Computed values

LiFeP in P4/nmm / vdW-DF2 (remark: without LO-TO splitting) / highest phonon wavenumber at q = 0 (without LO–TO splitting): 381 cm⁻¹
EuGe2-type CaSi2 / GGA-PBEsol (remark: doubtful) / average Fermi velocity: 6.556 10⁵ m/s
Ru2PtAg in P3m1, -1.5% biaxial strain in the (0001) plane / GGA-PBEsol / cell volume per atom: 14.2 Å³/atom
MnRuGe2Si2 in Cmce / GGA-PBE / maximum local spin moment: 1.570 Bohr magnetons
pyrite-type RuSe2 / PBE+D3(BJ) / K_0: 154 GPa
VSnTe4 in P2/m, +2.25% [100]/[010] shear strain / rVV10 / average nearest-neighbor distance: 2.788 Å / shortest V–neighbor distance in the first coordination shell: 2.724 Å / longest V–neighbour distance in the first coordination sphere: 2.765 Å
cubic perovskite PbSnO3 in Pm-3m / PW91 / calculated min. direct gap: 2.529 eV [measured: PbSnO3 (Fd-3m): band gap 2.8 eV (powder, UV-vis diffuse reflectance)]
Si5CGe4 in Imm2 / MACE-MPA-0 (machine-learned potential) / G_H: 35.01 GPa / Young's modulus E in the Hill approximation: 90.15 GPa / ν_VRH: 0.287 / empirically estimated Vickers hardness: 5.286 GPa / v_L (polycrystal): 5.537 km/s / v_t (polycrystal): 3.024 km/s
Ba2TiSnO6 in P4/mmm, ε_biax = -3% in the (110) plane / DFT-LDA / ⟨σ_∥⟩ (tension positive): -12.65 GPa
BiSbS3 in R3m, -1.5% [1-100] uniaxial strain / vdW-DF-cx / cell volume per atom: 24.8 Å³/atom
Mn2Ir4HgGe in R-3m / DFT-LDA / cell volume per atom: 14.1 Å³/atom
ordered Sn0.5Ge0.5O2 in Cmmm, +1.5% [100] uniaxial strain, lateral dimensions fixed / AM05 / calculated energy gap: 0.16 eV